Simulation summary

Ba2HfMnO6 in Fm-3m | MN15-L (remark: not the ground state) | net magnetic moment μ 0.3 μB per atom
M'-gadolinium tantalate, -2% (001) biaxial strain | r2SCAN0 | net magnetic moment μ 1.2 μB per atom [experimental value: unstrained GdTaO4 (C2/c): saturation moment per atom = 1.147 μB (powder, saturating magnetisation at 2 K and 9 T)]
Rh₃Cr in Pm3̄m | rVV10 | net magnetic moment μ 0.3 μB per atom
IrRuMnNb in F4̄3m | LDA | net magnetic moment μ 1.2 μB per atom